Computed values

Within DFT-HSE06, Ga3AsBi2 in P4/mmm (on the lattice of Ga3PBi2) is found to have a calculated bandgap energy of 0.00 eV.
Within DFT-r2SCAN, Cu3AsS4 in P-43m is found to have a length of lattice vector a of 5.258 Å, a crystal density of 4.498 g cm⁻³, a mean NN distance of 2.274 Å, a shortest As–X distance (X in the first shell) of 2.297 Å and a maximum first-shell As–neighbour separation r_max of 2.297 Å. In experiments on Cu3AsS4 (enargite, Pmn21), the density is 4.37 g/cm³.
Within DFT-PBEsol, HfZrNiCo in F-43m (on the lattice of HfZrRuCo) is found to have a magnetic moment per atom of 0.09 Bohr magnetons per atom.
SnSi4C in P3m1 (-1% isotropic strain within the (0001) plane) was studied in r²SCAN+rVV10, where its DOS near EF (about ±0.4 eV) equals 0.207 states/eV per atom, its strain energy equals 1.563 meV/atom and its ⟨σ∥⟩ (tension positive) equals -1.456 GPa.
LuZrN2 in P4/mmm was studied in DFT-PBEsol, where its V/N equals 12.3 Å³ per atom.
Within DFT-HSE06, PbGe2Si5 in Pmm2 is found to have a calculated bandgap energy of 0.42 eV.
Within DFT-HSE06, In4Te3 in Pnnm (-1.5% isotropic strain within the (100) plane) is found to have a calculated minimum direct band gap of 0.426 eV. When unstrained In4Te3 (Pnnm) is measured, the band gap is 0.48 eV.
Within BEEF-vdW, Ti2NbCo3 in Amm2 is found to have a magnetic moment per atom of 0.50 Bohr magnetons per atom.